First-principles data

an optimally tuned hybrid with spin-orbit coupling run on cotunnite-type SnCl2 in Pnma, on the r2SCAN+rVV10 structure finished: calculated E_g^dir = 4.86 eV [experimental value: band gap 3.9 eV (300 K, diffuse reflectance)]
HISS run on orthorhombic TlTaS₃ in Pnma, no. 62, geometry optimized with r2SCAN finished: calculated E_g^dir = 1.34 eV [experimental value: band gap 0.78 eV (chain structure of edge-sharing double octahedra, powder, optical measurement)]
rVV10 run on orthorhombic CsGdZnTe₃ in Cmcm, no. 63 finished: calculated E_g^dir = 0.81 eV [experimental value: band gap 2.12 eV (orthorhombic, approximate)]
optB86b-vdW run on orthorhombic La₃LuSe₆ in Pnnm, no. 58 finished: calculated E_g^dir = 0.38 eV [experimental value: band gap 1.26 eV (powder, diffuse reflectance)]